Formula	Symmetry	Case	Theory	Remark	Result	experimental value
8H-ZnS	P63mc	at 3 GPa	r²SCAN	-	relative volume variation -3.471 %	-
CsCl-type RuTi	-	uniaxial [111] strain of -3%	HSE	-	computed band gap 0.00 eV	unstrained RuTi (B2, Pm-3m): band gap = 0 eV (a metal, no gap)
ordered In0.8Al0.2P0.2As0.8	Imm2, No. 44	uniaxial [100] strain of +1%	HSE	-	lowest Γ-point phonon frequency excluding acoustic modes (imaginary reported as negative) 48.65 cm^-1	-
NaSe	P-1, No. 2	-	r²SCAN	-	unit-cell edge length a 4.797 Å; unit-cell parameter b 5.060 Å; lattice parameter c 5.684 Å; calculated density 3.040 g/cm3; mean nearest-neighbor separation 2.675 Å	NaSe (Li2O2 type, P63/mmc): density = 3.35 g/cm³
Ca4Ag3AuSb4	Imm2	-	GGA-PBEsol	-	volume 24.7 Å³ per atom	-
CsBrF6	R-3m	+1.5% biaxial strain in the (11-20) plane	r2SCAN+D4	-	volume 18.7 Å³ per atom	unstrained CsBrF6 (R-3): volume = 17.48 Å³/atom (diffraction)
Cs2SCl4Br2	I4/mmm, No. 139	-	GGA-PBEsol	-	elastic stiffness c13 8.06 GPa; elastic stiffness c33 15.77 GPa; elastic stiffness c44 7.58 GPa; Poisson's ratio νH in the Hill approximation 0.260; longitudinal acoustic velocity (polycrystalline average) 2.369 km/s; transverse acoustic velocity vT in polycrystalline form 1.350 km/s	-
LiHTe	P2_1/m, No. 11	-	GGA-PBEsol	-	electron band mass 0.30 m_e	-
RuBaAs	P4/nmm, No. 129	-	GGA-PBEsol	-	room-temperature resistivity 58.9 μΩ cm	-
Ga2Cu2Zr	I4/mmm, No. 139	-	HSE	-	computed band gap 0.00 eV	-
ZnY3	P4/mmm, No. 123	-	PET-OMat-S (machine-learned potential)	without LO-TO splitting	maximum zone-center phonon frequency (no LO-TO splitting) 137 cm^-1	-
SnZrS4	P-3m1, No. 164	superlattice with a 1 + 1 repeat	PET-OMat-S+D3(BJ) (machine-learned potential)	-	volume 22.2 Å³ per atom	-